First-principles data

Sr2Bi (I4/mmm) by GGA-PBEsol -> V/N 38 Å3/atom; vs measured: volume 36.98 Å³/atom (diffraction)
hcp Zn, at p = 4 GPa by GGA-PBE -> V/N 14 Å3/atom; vs measured: Zn (P63/mmc) at ambient pressure: volume 15.21 Å³/atom (diffraction)
NaNCO (R3m), under biaxial strain of +1.2% in the (0001) plane by r2SCAN meta-GGA -> V/N 14 Å3/atom; vs measured: unstrained NaNCO (R3m): volume 13.93 Å³/atom (diffraction)
cubic perovskite CsCdBr3 (Pm-3m) by GGA-PBEsol -> V/N 33 Å3/atom; vs measured: volume 30.28 Å³/atom (diffraction)
zincblende SnGe, under biaxial strain of -3% in the (001) plane by GFN1-xTB (tight binding) -> V/N 28 Å3/atom
MoGe (P-6m2) by r2SCAN meta-GGA -> V/N 16 Å3/atom
ZnSiN2 (R-3m), -1% biaxial strain in the (11-20) plane by PET-OMat-S (machine-learned potential) -> V/N 9 Å3/atom
half-Heusler MgNiBi (F-43m) by GGA-PBEsol -> V/N 20 Å3/atom